{"formula": "beta-MgCl2", "sg": "P-3m1", "case": "+0.5% biaxial strain in the (0001) plane", "xc": "r2SCAN+D3(BJ)", "cell volume per atom [Å^3/atom]": 22.2, "experiment": "unstrained MgCl2 (P-3m1): volume 22.68 Å³/atom (diffraction)"}
{"formula": "BaCoF4", "sg": "Cmc21", "case": "+0.5% biaxial strain in the (001) plane", "xc": "r2SCAN", "cell volume per atom [Å^3/atom]": 14.9, "experiment": "unstrained BaCoF4 (Cmc21): volume 15.02 Å³/atom (diffraction)"}
{"formula": "4H-Ag", "sg": "P63/mmc", "xc": "PBEsol", "cell volume per atom [Å^3/atom]": 16.7, "experiment": "volume 18.04 Å³/atom (diffraction)"}
{"formula": "orthorhombic ordered Si0.5Ge0.5", "sg": "No. 51", "case": "+3.6% uniaxial strain along [001]", "xc": "PBEsol", "cell volume per atom [Å^3/atom]": 21.8}
{"formula": "purple plague (gold dialuminide)", "case": "+1.6% uniaxial strain along [001]", "xc": "PBEsol", "cell volume per atom [Å^3/atom]": 18.4, "experiment": "unstrained AuAl2 (Fm-3m): volume 18.00 Å³/atom (diffraction)"}
{"formula": "SnGeSe2", "sg": "R-3m", "case": "-1.2% biaxial strain in the (0001) plane", "xc": "PBE", "cell volume per atom [Å^3/atom]": 24.8}
{"formula": "cubic perovskite ScLaO3", "xc": "PBE", "cell volume per atom [Å^3/atom]": 13.5, "experiment": "ScLaO3 (Pnma): volume 13.31 Å³/atom (diffraction)"}
{"formula": "Mo6CoAg", "sg": "Pm-3", "xc": "PBEsol", "cell volume per atom [Å^3/atom]": 14.8}
{"formula": "NaCl-type potassium bromide", "xc": "PBEsol", "cell volume per atom [Å^3/atom]": 35.1, "experiment": "volume 35.94 Å³/atom (diffraction)"}
{"formula": "hexagonal EuAgBi", "sg": "No. 194", "case": "+2% biaxial strain in the (0001) plane", "xc": "PET-OMat-S (machine-learned potential)", "cell volume per atom [Å^3/atom]": 29.6, "experiment": "unstrained EuAgBi (P63/mmc): volume 27.94 Å³/atom (diffraction)"}
{"formula": "Sr2TiSnO6", "sg": "Fm-3m", "xc": "SevenNet-0 (machine-learned potential)", "cell volume per atom [Å^3/atom]": 13.1}
{"formula": "rock salt yttrium monoselenide", "sg": "No. 225", "case": "at 1 GPa", "xc": "PW91", "cell volume per atom [Å^3/atom]": 23.7, "experiment": "YSe (Fm-3m) at ambient pressure: volume 23.76 Å³/atom (diffraction)"}
{"formula": "rhombohedral Li2VBiO6", "sg": "No. 146", "case": "+1% biaxial strain in the (0001) plane", "xc": "PBEsol", "cell volume per atom [Å^3/atom]": 11.2}
{"formula": "tetragonal ordered Sc0.5In0.5N", "sg": "No. 123", "xc": "r2SCAN", "cell volume per atom [Å^3/atom]": 12.0}
{"formula": "monoclinic silicon(IV) oxide", "sg": "No. 5", "xc": "non-SCC DFTB (tight binding)", "cell volume per atom [Å^3/atom]": 16.2, "experiment": "SiO2 (P3221): volume 12.56 Å³/atom (298 K, diffraction)"}
{"formula": "rhombohedral ordered Sc0.75In0.25N", "sg": "No. 166", "xc": "PBE", "cell volume per atom [Å^3/atom]": 11.9}
{"formula": "orthorhombic Sr2ZrHfO6", "sg": "No. 38", "case": "at 6 GPa", "xc": "PET-MAD-S 1.6 (machine-learned potential)", "cell volume per atom [Å^3/atom]": 13.6}
{"formula": "monoclinic Pt3Cd3SnSb", "sg": "No. 6", "case": "+1% biaxial strain in the (100) plane", "xc": "PBE", "cell volume per atom [Å^3/atom]": 21.5}
{"formula": "cubic NiTa2", "sg": "No. 225", "xc": "PET-OMAD-S (machine-learned potential)", "cell volume per atom [Å^3/atom]": 17.0, "experiment": "NiTa2 (I4/mcm): volume 15.69 Å³/atom (diffraction)"}
{"formula": "orthorhombic ThAu", "sg": "No. 63", "xc": "r2SCAN", "cell volume per atom [Å^3/atom]": 26.1}
{"formula": "trigonal Sr2ZrTiS6", "sg": "No. 164", "xc": "SevenNet-0 (machine-learned potential)", "cell volume per atom [Å^3/atom]": 24.3}
{"formula": "InAlP2", "sg": "R3m", "xc": "GFN1-xTB (tight binding)", "cell volume per atom [Å^3/atom]": 23.9}
{"formula": "wurtzite cadmium(II) telluride", "case": "-0.5% biaxial strain in the (0001) plane", "xc": "SevenNet-0 (machine-learned potential)", "cell volume per atom [Å^3/atom]": 36.2, "experiment": "unstrained CdTe (F-43m): volume 34.01 Å³/atom (diffraction)"}
{"formula": "hexagonal rhenium ditelluride", "sg": "No. 194", "xc": "rev-vdW-DF2", "cell volume per atom [Å^3/atom]": 26.1}
{"formula": "orthorhombic Hf2VNbSi4", "sg": "No. 47", "xc": "PET-OMAD-S (machine-learned potential)", "cell volume per atom [Å^3/atom]": 15.7}
{"formula": "rhombohedral ordered InP0.25As0.75", "sg": "No. 160", "xc": "GFN1-xTB (tight binding)", "cell volume per atom [Å^3/atom]": 27.7}
{"formula": "rhombohedral GeCr2SiTe6", "sg": "No. 146", "xc": "rVV10", "cell volume per atom [Å^3/atom]": 28.7}
{"formula": "orthorhombic TiMo", "sg": "No. 65", "case": "+1% biaxial strain in the (001) plane", "xc": "PBE", "cell volume per atom [Å^3/atom]": 16.1}
{"formula": "tetragonal Al2BiAs", "sg": "No. 115", "xc": "PBE", "cell volume per atom [Å^3/atom]": 28.0}
{"formula": "orthorhombic potassium metaplumbate", "sg": "No. 63", "xc": "SevenNet-0 (machine-learned potential)", "cell volume per atom [Å^3/atom]": 19.8, "experiment": "K2PbO3 (P63/mcm): volume 15.87 Å³/atom (diffraction)"}
{"formula": "hexagonal TiTaN2", "sg": "No. 187", "xc": "LDA", "cell volume per atom [Å^3/atom]": 9.7}
{"formula": "trigonal Al3PAs2", "sg": "No. 156", "case": "+1% biaxial strain in the (11-20) plane", "xc": "GFN1-xTB (tight binding)", "cell volume per atom [Å^3/atom]": 21.8}